Computed values

* Au (Im-3m): PET-OMAD-S (machine-learned potential) volume 17.0 Å³ per atom [observed: Au (Fm-3m): volume 16.96 Å³/atom (diffraction)]
* Y3InN4 (Pmmm, orthorhombic): DFT (PBEsol) volume 13.9 Å³ per atom
* HfTiSn2O8 (P3m1): DFT (PBE) volume 28.6 Å³ per atom
* NbSiC2 (P6_3mc, hexagonal): PET-OMAD-S (machine-learned potential) volume 12.2 Å³ per atom